Calculated properties

| compound | symmetry | case | method | cell volume per atom [Å³/atom] | expt. |
|---|---|---|---|---|---|
| W5PtC4 | #187 | - | DFT (r2SCAN) | 11.5 | - |
| Mg8Cu2AgIn3 | #65 | - | DFT (r2SCAN) | 20.6 | - |
| Ba3SrO4 | #221 | - | hybrid DFT (HSE06) | 20.2 | - |
| BaZn(BO3)F | #174 | - | DFT (r2SCAN) | 13.6 | volume = 13.59 Å³/atom (diffraction) |
| GeO2 (germanium dioxide) | #87 | NM calculation | r2SCAN+U | 11.3 | GeO2 (P42/mnm): volume = 9.26 Å³/atom (diffraction) |
| CuAl5 | #63 | - | optB86b-vdW | 15.5 | - |
| CaZrO3 | R-3 | - | DFT (r2SCAN) | 13.7 | CaZrO3 (Pm-3m): volume = 12.99 Å³/atom (diffraction) |
| MgMo2O7 (magnesium dimolybdate) | #14 | - | r2SCAN+U | 15.8 | volume = 15.68 Å³/atom (diffraction) |
| Cs4Te3S3 | #1 | - | DFT (r2SCAN) | 40.0 | - |
| MgCo2 | Fd-3m | - | DFT (r2SCAN) | 13.2 | - |
| In8Te12S3 | C2/c | - | r2SCAN+rVV10 | 32.3 | - |
| CaZr3N4 | #221 | - | DFT (r2SCAN) | 12.4 | - |
| Re4IrAl2 | #139 | - | DFT (r2SCAN) | 14.1 | - |
| Zr2GeN4 | #227 | - | DFT (r2SCAN) | 12.4 | - |
| tetragonal tin monoxide | - | - | DFT (r2SCAN) | 17.9 | volume = 17.48 Å³/atom (diffraction) |
| CuAlTe2 (copper aluminum ditelluride) | #26 | - | r2SCAN+rVV10 | 27.1 | - |
| BaIn2As2 | #194 | - | HSE06+D3 | 28.7 | - |
| Cu2AuVSe4 | #112 | - | DFT (r2SCAN) | 23.4 | - |
| Bi2GeTeO8 | #2 | - | r2SCAN+rVV10 | 12.1 | - |
| PbBi2Se4 | #166 | - | r2SCAN+rVV10 | 29.0 | - |
| Ba2YbSc2S6 | #15 | - | DFT (r2SCAN) | 24.6 | - |
| Ni11O12 | P-3m1 | - | r2SCAN+U | 9.4 | - |
| RhSBr | Pmmn | - | rev-vdW-DF2 | 22.0 | - |
| NaLu6Sn2N9 | P-31m | - | r2SCAN+rVV10 | 12.8 | - |
| CsBaP | F-43m | - | DFT (r2SCAN) | 41.9 | - |
| Si26C27P | #216 | - | DFT (r2SCAN) | 10.3 | - |
| Sc3InO6 | R3 | - | DFT (r2SCAN) | 11.9 | - |
| A15 Mo3Re | - | - | DFT (r2SCAN) | 15.6 | - |
| RbNiO2 | Pbca | - | r2SCAN+U | 16.0 | - |
| RbSbTe4 | #2 | - | r2SCAN+rVV10 | 38.8 | - |
| TlPb6MnFeSi6O21 | R-3 | - | DFT (r2SCAN) | 14.4 | - |
| TaGeAs | #62 | - | DFT (r2SCAN) | 17.0 | - |